[r2SCAN+rVV10] germanium diiodide (GeI2) in #166: volume per atom = 35.7 A^3/atom [lab value: GeI2 (P-6m2): volume = 32.94 Å³/atom (diffraction)]
[r2SCAN] RbFeW2O8 in #164: volume per atom = 17.6 A^3/atom
[r2SCAN] lithium orthothiostannate (Li4SnS4) in #141: volume per atom = 19.4 A^3/atom
[r2SCAN] Sr3BeSiP4 in #5: volume per atom = 23.4 A^3/atom
[PBE] AgAuF8 in #5: volume per atom = 16.4 A^3/atom
[PBE] Li4Ta5Os4Al3 in I-42m: volume per atom = 15.1 A^3/atom
[r2SCAN] Pt2SnSi in P21/m: volume per atom = 17.7 A^3/atom
[r2SCAN] VReSn2As2 in #11: volume per atom = 18.3 A^3/atom